DFT results

Crystal & Symmetry & Case & Method & Remark & Result & expt. \\
\hline
Heusler MnCu2In & - & - & PBEsol+SOC & - & magnetization M 0.94 μ_B/atom & saturation moment per atom 1 μB (moment per Mn) \\
rhombohedral Zn2Cr3GaSe8 & R-3m & neutral interstitial Ga, supercell size: 28 atoms & r²SCAN+rVV10 & not the ground state; doubtful: the moment doesn't fit the electron count, so bands are partly filled on this k-mesh & computed occupied-unoccupied gap 0.000 eV & - \\
monoclinic MgBeCd2Te4(010) surface & Cm & 8.8 Å thick film & MS1 & - & computed smallest direct gap 2.234 eV & - \\
CeH2P2O6 & P-3m1 & sheet, 3 layers & r²SCAN+D4 & - & EA 5.32 eV & - \\
Ba2In & Pnma & (100) surface, 11.7 Å film & GGA-PBEsol & - & average DOS within approximately ±0.2 eV of the Fermi level 1.003 states/eV per atom & - \\
chalcopyrite AgGaTe2 & - & Be atom occupying an Ag lattice site, 1 out of 8 & r²SCAN+SOC & doubtful & energy of substitution 0.75 eV & - \\
tetragonal CsO2(001) surface & - & 10.7 Å thick film & GGA-PBEsol & - & average DOS within approximately ±0.2 eV of the Fermi level 2.320 states/eV per atom & - \\
trigonal Au2Cu4Sn3Bi3 & P3m1 & Ag atom occupying an Au lattice site (next to 6 Bi and 2 Cu), 1 out of 6 & r2SCAN meta-GGA & - & lattice parameter a 4.337 Å; cell parameter along the c axis 15.79 Å; mean distance between the dopant and its 8 nearest neighbours 2.900 Å; change in cell volume per atom -0.033 % & - \\